SrNbO3 [Pm-3m] was studied in DFT (PBEsol), where its lowest zone-centre optic mode frequency (negative when imaginary) equals 88.37 cm-1.
HfZr2CrN4 [P4mm] was studied in MACE-MPA-0 (machine-learned potential) (remark: not the ground state), where its modulus of rigidity (Hill average) equals 114.3 GPa, its isotropic Young's modulus in the Voigt–Reuss–Hill (VRH) scheme equals 297.8 GPa, its c11 equals 408.4 GPa, its c12 equals 189.9 GPa, its c13 equals 150.2 GPa and its c33 equals 467.5 GPa.
SmVB3C [Pbam] was studied in DFT (PBE), where its cell volume per atom equals 10.1 Å³/atom.
Y3AlO6 [Cm] (-2.4% biaxial strain in the (001) plane) was studied in HSE06@PBE, where its calculated direct gap E_g,dir equals 5.758 eV.
Within PET-OMat-S (machine-learned potential), NiAl [Amm2] (started as Pm) is found to have a formation energy per atom of -0.47 eV atom⁻¹. Measurements on NiAl (β′, Pm-3m) find a formation enthalpy of -118 kJ/mol (298 K).
Within DFT (PBE), ZnSiPAs [I212121] is found to have a formation energy per atom of -0.25 eV atom⁻¹.
Within PET-MAD-S 1.6 (machine-learned potential), W2HfSnTe8 [C2/m] is found to have a formation energy per atom of -0.20 eV atom⁻¹.
Within DFT-LDA, SnTiN2Cl2 [Pmm2] is found to have a formation energy per atom of -1.21 eV atom⁻¹.
Pb3ZrTi2O9 [Pm] (-1.6% uniaxial strain along [001]) was studied in DFT (PBEsol), where its maximum distance from Ti to its first-shell neighbors equals 2.242 Å and its average lateral strain equals 0.586 %.
Within PET-MAD-S 1.6 (machine-learned potential), Ge5Si [Imm2] (-1% uniaxial strain along [100]) is found to have an energy difference ΔE with respect to the unstrained lattice of 0.773 meV atom⁻¹ and a uniaxial stress (tension positive) of -1.102 GPa.
K3Cl2Br [P-6m2] (P-6m2 order with 19% unlike pairs) was studied in LAK (remark: doubtful: it includes the strain energy of another functional's geometry), where its formation energy per atom equals -2.20 eV atom⁻¹.
Within PBE+U, Eu2Sr3Sn2As6 [Pbam] is found to have a formation energy per atom of -0.90 eV atom⁻¹.
Within DFT (PBEsol), In2GaN3 [P3m1] is found to have a modulus of rigidity (Hill average) of 60.87 GPa, an isotropic Young's modulus in the Voigt–Reuss–Hill (VRH) scheme of 160.3 GPa, a c11 of 239.2 GPa, a c12 of 100.3 GPa, a c13 of 85.97 GPa and a c33 of 291.2 GPa.
tetradymite-type Sb2SeTe2 [R-3m] was studied in PBE+D3(BJ), where its cell volume per atom equals 29.7 Å³/atom. Experiment gives it a volume of 30.32 Å³/atom (302 K, diffraction).
Within PBE+U, SrCaTi2O6 [I-42m] is found to have a calculated band gap E_g of 2.52 eV.
Cu3SbS4 [I-43m] was studied in r2SCAN meta-GGA (remark: doubtful), where its hole eff. mass (directional harmonic avg.) equals 1.445 m₀.
Within r2SCAN meta-GGA, Rb2AgSbCl6 [Fm-3m] (+1.2% biaxial strain in the (111) plane) is found to have a hole eff. mass (directional harmonic avg.) of 0.394 m₀, an energy difference ΔE with respect to the unstrained lattice of 0.755 meV atom⁻¹ and an avg. in-plane stress (+ = tension) of 0.404 GPa.
zinc-blende GeC [F-43m] (+1% biaxial strain in the (001) plane) was studied in DFT (PBEsol), where its cell volume per atom equals 12.0 Å³/atom.
Within DFT (PBE), VMoC [P3m1] (+1% biaxial strain in the (11-20) plane, other dimensions held) is found to have a mean nearest-neighbor separation of 2.062 Å, a shortest V–X distance (X in the first shell) of 2.034 Å and a maximum distance from V to its first-shell neighbors of 2.045 Å.
Ge2Si4C [Cm] (-3% biaxial strain in the (010) plane, other dimensions held) was studied in DFT-LDA (remark: doubtful), where its energy difference ΔE with respect to the unstrained lattice equals 28.00 meV atom⁻¹.
Within SCAN, PtNiAl2 [P21] (-1.6% biaxial strain in the (010) plane) is found to have a cell volume per atom of 12.8 Å³/atom.
ZrMoSiN [R3m] was studied in r2SCAN meta-GGA, where its cell volume per atom equals 14.3 Å³/atom.
Within DFT (PBEsol), Cd4SeS3 [Pm-3m] is found to have a theoretical density of 6.402 g/cm^3, a mean nearest-neighbor separation of 2.726 Å, a unit-cell edge length a of 5.452 Å and a mean distance d_avg of the 6 nearest atoms from the Cd site of 2.726 Å.
MgAl3 [Cmmm] was studied in DFT (PBEsol), where its theoretical density equals 2.494 g/cm^3, its mean nearest-neighbor separation equals 2.909 Å, its unit-cell edge length a equals 5.818 Å, its lattice constant b equals 8.196 Å, its c equals 2.939 Å and its mean distance d_avg of the 12 nearest atoms from the Mg site equals 2.915 Å.